DFT-r2SCAN gives trigonal NpGaSrO6 in P-31c, No. 163 a V/N of 14.6 Å³ per atom.

r²SCAN+rVV10 gives monoclinic PaTbSe4 in C2/m, No. 12 a V/N of 30.2 Å³ per atom.

When HoLiP4O12 (C2/c) is measured, the volume is 12.31 Å³/atom (293 K, diffraction). DFT-r2SCAN predicts that monoclinic HoLiP4O12 in C2/c, No. 15 has a V/N of 12.2 Å³ per atom.

DFT-r2SCAN gives trigonal Zr6CO2 in P-31m, No. 162 a V/N of 16.2 Å³ per atom.

DFT-r2SCAN gives rhombohedral PtZnSr2O6 in R-3, No. 148 a V/N of 12.4 Å³ per atom.

r²SCAN+rVV10 predicts that orthorhombic NpAgFrSe3 in Cmcm, No. 63 has a V/N of 30.6 Å³ per atom.

DFT-r2SCAN predicts that orthorhombic Al2Au3Ca in Pnma, No. 62 has a V/N of 20.0 Å³ per atom.

r²SCAN+rVV10 gives Rb6MnSe4 in P63mc a V/N of 36.0 Å³ per atom.

DFT-r2SCAN gives triclinic Mo2La2O9 in P1, No. 1 a V/N of 14.4 Å³ per atom.

r²SCAN+rVV10 gives triclinic C9H14N2O2S2 in P-1, No. 2 a V/N of 9.6 Å³ per atom.

DFT-r2SCAN gives tetragonal Ni4FeTi5 in P4/mmm, No. 123 a V/N of 13.4 Å³ per atom.

DFT-r2SCAN predicts that monoclinic Ru2NiCoLa8 in P2/m, No. 10 has a V/N of 31.6 Å³ per atom.